DFT results

According to r2SCAN+U shifted to the HSE06 gap, O<sub>6</sub>VY<sub>3</sub> in No. 36 has a static index of refraction (electronic only) of 1.98, an ε<sub>∞</sub> of 3.93, a n(589 nm) of 2.02, a long-wavelength birefringence of 0.063, a birefringence (λ = 589 nm) of 0.072 and an Abbe no. of 31.

According to r2SCAN shifted to the HSE06 gap, Rb2KNaO2 in Ibam has a static index of refraction (electronic only) of 1.74, an ε<sub>∞</sub> of 3.03, a n(589 nm) of 1.79, a long-wavelength birefringence of 0.031, a birefringence (λ = 589 nm) of 0.039 and an Abbe no. of 19.

At the r2SCAN+U shifted to the HSE06 gap level, B<sub>4</sub>Ho<sub>2</sub>NiO<sub>10</sub> in No. 14 shows a static index of refraction (electronic only) of 1.82, an ε<sub>∞</sub> of 3.31, a n(589 nm) of 1.84, a long-wavelength birefringence of 0.035, a birefringence (λ = 589 nm) of 0.038 and an Abbe no. of 70.

According to r2SCAN+U shifted to the HSE06 gap, BaV(SO4)2 in R-3 has a static index of refraction (electronic only) of 1.69, an ε<sub>∞</sub> of 2.87, a n(589 nm) of 1.71, a long-wavelength birefringence of 0.021, a birefringence (λ = 589 nm) of 0.022 and an Abbe no. of 68.

At the r2SCAN+rVV10 shifted to the HSE06 gap level, C<sub>10</sub>H<sub>12</sub>FNO<sub>3</sub> in No. 4 shows a static index of refraction (electronic only) of 1.67, an ε<sub>∞</sub> of 2.77, a n(589 nm) of 1.69, a long-wavelength birefringence of 0.096, a birefringence (λ = 589 nm) of 0.109 and an Abbe no. of 33.

According to r2SCAN+U shifted to the HSE06 gap, Ba<sub>4</sub>CaMo<sub>3</sub>O<sub>12</sub> in No. 71 has a static index of refraction (electronic only) of 2.48, an ε<sub>∞</sub> of 6.13, a n(589 nm) of 2.20, a long-wavelength birefringence of 0.047, a birefringence (λ = 589 nm) of 0.784 and an optical absorption edge at 1 μm⁻¹ (direct transitions only) of 1.53 eV.

According to r2SCAN shifted to the HSE06 gap, Cl<sub>4</sub>La<sub>3</sub>O<sub>4</sub>Sb in No. 25 has a static index of refraction (electronic only) of 2.03, an ε<sub>∞</sub> of 4.12, a n(589 nm) of 2.07, a long-wavelength birefringence of 0.068, a birefringence (λ = 589 nm) of 0.072 and an Abbe no. of 34.

At the r2SCAN+rVV10 shifted to the HSE06 gap level, BaO<sub>2</sub>Tl<sub>2</sub> in No. 166 shows a static index of refraction (electronic only) of 2.56, an ε<sub>∞</sub> of 6.53, a n(589 nm) of 2.82, a long-wavelength birefringence of 0.049, a birefringence (λ = 589 nm) of 0.083 and an optical absorption edge at 1 μm⁻¹ (direct transitions only) of 2.68 eV.

At the r2SCAN shifted to the HSE06 gap level, ordered PbZr<sub>0.5</sub>Ti<sub>0.5</sub>O<sub>3</sub> in No. 9 shows a static index of refraction (electronic only) of 2.36, an ε<sub>∞</sub> of 5.57, a n(589 nm) of 2.45, a long-wavelength birefringence of 0.085, a birefringence (λ = 589 nm) of 0.101 and an Abbe no. of 21. When PbZr0.5Ti0.5O3 (alloy, P4mm) is measured, the refractive index is 2.54 (film, ellipsometry at 633 nm). When PbZr0.5Ti0.5O3 (perovskite, P4mm) is measured, the electronic permittivity is 5.64 (film, spectroscopic ellipsometry).

At the r2SCAN+rVV10 shifted to the HSE06 gap level, C<sub>3</sub>H<sub>3</sub>N<sub>3</sub>S<sub>3</sub> in No. 2 shows a static index of refraction (electronic only) of 2.09, an ε<sub>∞</sub> of 4.37, a n(589 nm) of 2.22, a long-wavelength birefringence of 0.635, a birefringence (λ = 589 nm) of 0.774 and an Abbe no. of 10.

At the r2SCAN shifted to the HSE06 gap level, CsGd(CO3)2 in P-1 shows a static index of refraction (electronic only) of 1.66, an ε<sub>∞</sub> of 2.75, a n(589 nm) of 1.67, a long-wavelength birefringence of 0.057, a birefringence (λ = 589 nm) of 0.060 and an Abbe no. of 72.

According to r2SCAN+U shifted to the HSE06 gap, F<sub>2</sub>OV in No. 1 has a static index of refraction (electronic only) of 2.00, an ε<sub>∞</sub> of 4.02, a n(589 nm) of 2.22, a long-wavelength birefringence of 0.344, a birefringence (λ = 589 nm) of 0.532 and an optical absorption edge at 1 μm⁻¹ (direct transitions only) of 2.38 eV.

At the r2SCAN shifted to the HSE06 gap level, Li5SiN3 in C2/c shows a static index of refraction (electronic only) of 2.02, an ε<sub>∞</sub> of 4.07, a n(589 nm) of 2.07, a long-wavelength birefringence of 0.017, a birefringence (λ = 589 nm) of 0.022 and an Abbe no. of 27.

At the r2SCAN shifted to the HSE06 gap level, C<sub>6</sub>N<sub>9</sub>Pr in No. 63 shows a static index of refraction (electronic only) of 1.79, an ε<sub>∞</sub> of 3.21, a n(589 nm) of 1.83, a long-wavelength birefringence of 0.576, a birefringence (λ = 589 nm) of 0.624 and an Abbe no. of 30.

At the r2SCAN shifted to the HSE06 gap level, CaO<sub>7</sub>S<sub>2</sub> in No. 2 shows a static index of refraction (electronic only) of 1.49, an ε<sub>∞</sub> of 2.22, a n(589 nm) of 1.50, a long-wavelength birefringence of 0.014, a birefringence (λ = 589 nm) of 0.014 and an Abbe no. of 75.

At the r2SCAN shifted to the HSE06 gap level, AsBaBeH in No. 129 shows a static index of refraction (electronic only) of 2.70, an ε<sub>∞</sub> of 7.32, a n(589 nm) of 3.06, a long-wavelength birefringence of 0.127, a birefringence (λ = 589 nm) of 0.158 and an optical absorption edge at 1 μm⁻¹ (direct transitions only) of 1.87 eV.

According to r2SCAN shifted to the HSE06 gap, La<sub>2</sub>Mo<sub>3</sub>O<sub>12</sub> in No. 113 has a static index of refraction (electronic only) of 1.87, an ε<sub>∞</sub> of 3.49, a n(589 nm) of 1.91, a long-wavelength birefringence of 0.027, a birefringence (λ = 589 nm) of 0.030 and an Abbe no. of 29.

At the r2SCAN+U shifted to the HSE06 gap level, CaFe<sub>2</sub>O<sub>8</sub>P<sub>2</sub> in No. 15 shows a static index of refraction (electronic only) of 1.71, an ε<sub>∞</sub> of 2.91, a n(589 nm) of 1.73, a long-wavelength birefringence of 0.014, a birefringence (λ = 589 nm) of 0.015 and an Abbe no. of 51.

According to r2SCAN shifted to the HSE06 gap, Al<sub>2</sub>CaO<sub>6</sub>Si in No. 1 has a static index of refraction (electronic only) of 1.69, an ε<sub>∞</sub> of 2.85, a n(589 nm) of 1.70, a long-wavelength birefringence of 0.027, a birefringence (λ = 589 nm) of 0.028 and an Abbe no. of 73. As measured, Al2CaO6Si (clinopyroxene, C2/c) has a refractive index of 1.735 (at 589 nm, greatest principal value).

At the r2SCAN shifted to the HSE06 gap level, GdAgW2O8 in C2/m shows a static index of refraction (electronic only) of 2.14, an ε<sub>∞</sub> of 4.59, a n(589 nm) of 2.20, a long-wavelength birefringence of 0.044, a birefringence (λ = 589 nm) of 0.052 and an Abbe no. of 29.

At the r2SCAN+rVV10 shifted to the HSE06 gap level, C<sub>12</sub>H<sub>11</sub>ClO in No. 9 shows a static index of refraction (electronic only) of 1.90, an ε<sub>∞</sub> of 3.61, a n(589 nm) of 2.02, a long-wavelength birefringence of 0.494, a birefringence (λ = 589 nm) of 0.642 and an Abbe no. of 7.4.

According to r2SCAN+U shifted to the HSE06 gap, Rb2RaU2O7 in I4/mmm has a static index of refraction (electronic only) of 1.92, an ε<sub>∞</sub> of 3.68, a n(589 nm) of 1.96, a long-wavelength birefringence of 0.050, a birefringence (λ = 589 nm) of 0.049 and an Abbe no. of 33.

At the r2SCAN shifted to the HSE06 gap level, HfNb(PO4)3 in R3c, no. 161 shows a static index of refraction (electronic only) of 1.72, an ε<sub>∞</sub> of 2.97, a n(589 nm) of 1.76, a long-wavelength birefringence of 0.011, a birefringence (λ = 589 nm) of 0.013 and an Abbe no. of 29.

According to r2SCAN shifted to the HSE06 gap, BaMoO<sub>4</sub> in No. 141 has a static index of refraction (electronic only) of 1.84, an ε<sub>∞</sub> of 3.39, a n(589 nm) of 1.88, a long-wavelength birefringence of 0.096, a birefringence (λ = 589 nm) of 0.103 and an Abbe no. of 34.

According to r2SCAN shifted to the HSE06 gap, DyLiRhSb in No. 216 (remark: 4f levels left out) has a static index of refraction (electronic only) of 4.10, an ε<sub>∞</sub> of 16.8, a n(589 nm) of 4.34, an optical absorption edge at 1 μm⁻¹ (direct transitions only) of 1.35 eV, a calculated E<sub>onset</sub> − E<sub>g</sub> of 0.30 eV and an optical absorption edge at 10 μm⁻¹ (direct transitions only) of 1.39 eV.

At the r2SCAN+rVV10 shifted to the HSE06 gap level, BaY2Te4 in Pnma shows a static index of refraction (electronic only) of 2.73, an ε<sub>∞</sub> of 7.46, a n(589 nm) of 3.15, a long-wavelength birefringence of 0.054, a birefringence (λ = 589 nm) of 0.138 and an optical absorption edge at 1 μm⁻¹ (direct transitions only) of 2.15 eV.

At the r2SCAN+rVV10 shifted to the HSE06 gap level, CeMgRbTe<sub>3</sub> in No. 63 shows a static index of refraction (electronic only) of 2.22, an ε<sub>∞</sub> of 4.92, a n(589 nm) of 2.33, a long-wavelength birefringence of 0.104, a birefringence (λ = 589 nm) of 0.132 and an optical absorption edge at 1 μm⁻¹ (direct transitions only) of 3.31 eV.

At the r2SCAN shifted to the HSE06 gap level, Ag<sub>2</sub>GeS<sub>3</sub> in No. 9 shows a static index of refraction (electronic only) of 2.62, an ε<sub>∞</sub> of 6.87, a n(589 nm) of 2.95, a long-wavelength birefringence of 0.066, a birefringence (λ = 589 nm) of 0.208 and an optical absorption edge at 1 μm⁻¹ (direct transitions only) of 1.66 eV.

According to r2SCAN shifted to the HSE06 gap, GaLaO<sub>5</sub>Zr in No. 15 has a static index of refraction (electronic only) of 1.94, an ε<sub>∞</sub> of 3.77, a n(589 nm) of 1.97, a long-wavelength birefringence of 0.061, a birefringence (λ = 589 nm) of 0.062 and an Abbe no. of 41.

According to r2SCAN shifted to the HSE06 gap, ZnVAsO6 in P-31c has a static index of refraction (electronic only) of 2.40, an ε<sub>∞</sub> of 5.75, a n(589 nm) of 2.59, a long-wavelength birefringence of 0.199, a birefringence (λ = 589 nm) of 0.223 and an Abbe no. of 8.2.

At the r2SCAN+rVV10 shifted to the HSE06 gap level, C14H10Br2CoN2S2 in P2/c shows a static index of refraction (electronic only) of 1.84, an ε<sub>∞</sub> of 3.37, a n(589 nm) of 1.88, a long-wavelength birefringence of 0.258, a birefringence (λ = 589 nm) of 0.279 and an Abbe no. of 28.

At the r2SCAN shifted to the HSE06 gap level, BaO<sub>6</sub>RuV in No. 149 shows a static index of refraction (electronic only) of 2.40, an ε<sub>∞</sub> of 5.78, a n(589 nm) of 2.71, a long-wavelength birefringence of 0.372, a birefringence (λ = 589 nm) of 0.692 and an optical absorption edge at 1 μm⁻¹ (direct transitions only) of 2.32 eV.